| crystal | symmetry | case | method | remark | result | experimental value |
|---|---|---|---|---|---|---|
| cubic Cl$_{6}$SiTl$_{2}$ | #225 | - | PBEsol | - | C$_{44}$ 12.62 GPa; Poisson's ratio ν$_{H}$ in the Hill approximation 0.282; polycrystalline P-wave velocity 2.572 km s⁻¹; transverse elastic wave velocity in the polycrystal 1.416 km s⁻¹; elastic Debye temperature θ$_{D}$ 162.0 K | - |
| Sr2AsBr | R-3m | +1.2% biaxial strain in the (0001) plane | r2SCAN | - | strain energy 1.972 meV per atom; average in-plane stress (tensile positive) 0.782 GPa | - |
| monoclinic PbSeTeZn | #9 | lattice parameters set to CdZnSeTe values | PET-OMAD-S (machine-learned potential) | - | frequency of the lowest Γ-point optical mode (negative values denote imaginary frequencies) 19.10 cm^-1 | - |
| orthorhombic AgC$_{4}$N$_{4}$Ni | #63 | - | rVV10 | - | mean atomic volume 16.6 Å³ per atom | - |
| trigonal Al$_{6}$AsP$_{3}$Sb$_{2}$ | #156 | lattice parameters set to Ga$_{6}$P$_{3}$AsSb$_{2}$ values | r2SCAN | - | calculated minimum direct energy gap 1.046 eV | - |
| orthorhombic ordered Hg$_{0.2}$Zn$_{0.8}$Se$_{0.6}$Te$_{0.4}$ | #44 | - | LDA | - | mean atomic volume 25.1 Å³ per atom | - |
| hexagonal CaPd$_{4}$YZn$_{2}$ | #187 | - | MACE-MPA-0 (machine-learned potential) | - | mean atomic volume 19.4 Å³ per atom | - |
| orthorhombic diphosphorus trisulfide | #62 | - | PBEsol+D3(BJ) | doubtful: it includes the strain energy of another functional's geometry | ΔE$_{f}$ -0.15 eV/atom | P2S3 (phase not stated): formation enthalpy = -19.2 kcal/mol (298 K) |
| orthorhombic ordered Ba$_{0.5}$Ca$_{0.5}$AgSn | #44 | - | mBEEF | - | mean density of states in a window of roughly ±0.2 eV centred on E$_{F}$ 0.273 states/eV per atom | - |
| CaNi4O8 | R-3m | +1% biaxial strain in the (0001) plane | r2SCAN | - | net magnetic moment μ 0.15 μ_B/atom | - |
| tetragonal AgCMnSc$_{2}$ | #123 | +1.5% axial strain in the [001] direction | LDA | - | mean density of states in a window of roughly ±0.4 eV centred on E$_{F}$ 0.796 states/eV per atom; maximum spin magnetic moment on a single atom 2.433 μ_B | - |
| cubic PtSiTi | #216 | P = 2 GPa | SCAN+rVV10 | - | mean atomic volume 16.3 Å³ per atom | - |
| monoclinic arsenic trisulfide | #12 | - | LDA | doubtful: it relaxed to a cell whose proportions differ from the given one's by over 8% | mean atomic volume 19.6 Å³ per atom | As2S3 (P21/c): volume = 23.38 Å³/atom (diffraction) |
| RuO2 | P42/mnm | -2.25% biaxial strain in the (001) plane | mBEEF | - | mean density of states in a window of roughly ±0.2 eV centred on E$_{F}$ 0.447 states/eV per atom; strain energy 15.18 meV per atom; average in-plane stress (tensile positive) -10.86 GPa | - |
| tetragonal SbScSe | #139 | lattice parameters set to ScAsSe values | HSE06 | - | calculated VBM–CBM gap 0.00 eV | - |
| TiMoS4 | R3m | - | GFN1-xTB (tight binding) | doubtful: it relaxed to a cell whose proportions differ from the given one's by over 8% | incompressibility 54 GPa | - |
| RbKCl2F2 | Cmcm | - | PET-MAD-S 1.6 (machine-learned potential) | - | ΔE$_{f}$ -2.03 eV/atom | - |
| rhombohedral CdGaSSb | #160 | - | PBEsol | without LO-TO splitting | top zone-centre optical mode 302 cm^-1 | - |
| orthorhombic ordered Mg$_{0.75}$Zn$_{0.25}$Se | #38 | (010) in-plane biaxial strain of +1% | PBEsol | - | strain energy 1.185 meV per atom; average in-plane stress (tensile positive) 0.719 GPa | - |
| rhombohedral ordered Cd$_{0.5}$Zn$_{0.5}$Se$_{0.75}$Te$_{0.25}$ | #160 | - | Stillinger-Weber (force field) | - | incompressibility 62 GPa | - |
| trigonal O$_{6}$RuSrTe | #149 | -0.8% axial strain in the [0001] direction | MACE-MPA-0+D3(BJ) (machine-learned potential) | - | mean atomic volume 14.4 Å³ per atom | - |
| rhombohedral B$_{2}$O$_{6}$PtSr | #148 | P = 4 GPa | PBEsol | without LO-TO splitting | top zone-centre optical mode 1286 cm^-1 | - |
| monoclinic Ca$_{2}$O$_{8}$Sn$_{3}$ | #12 | - | PBEsol | - | ΔE$_{f}$ -2.21 eV/atom | - |
| Mg3Pt2Au | P4/mmm | - | PET-OMAD-S (machine-learned potential) | - | polycrystalline shear modulus in the Voigt-Reuss-Hill approximation 47.63 GPa; Young's modulus E in the Hill approximation 125.0 GPa; C$_{11}$ 169.1 GPa; C$_{12}$ 73.58 GPa; C$_{13}$ 96.23 GPa; C$_{33}$ 131.6 GPa | - |